With HSE, we obtain for Sc4InGaN6 in Pm a theoretical maximum bandgap in the neighbourhood of the Fermi energy of 1.873 eV and a theoretical energy of the lowest unoccupied state relative to the highest occupied state of 1.873 eV.
As measured, Bi1.5In0.5Se3 (alloy, R-3m) has a band gap of 0.6 eV (film, optical). With HSE, we obtain for Bi3InSe6 in P21/m a theoretical maximum bandgap in the neighbourhood of the Fermi energy of 0.975 eV and a theoretical energy of the lowest unoccupied state relative to the highest occupied state of 0.975 eV.
Calculations on TiSnS4 in P3m1 with r2SCAN+D3(BJ) yield a theoretical maximum bandgap in the neighbourhood of the Fermi energy of 0.648 eV and a theoretical energy of the lowest unoccupied state relative to the highest occupied state of 0.648 eV.
Experimentally, ZnTe (F-43m) has a band gap of 2.26 eV (298 K). Calculations on zinc telluride in P6_422 with HSE yield a theoretical maximum bandgap in the neighbourhood of the Fermi energy of 1.291 eV and a theoretical energy of the lowest unoccupied state relative to the highest occupied state of 1.291 eV.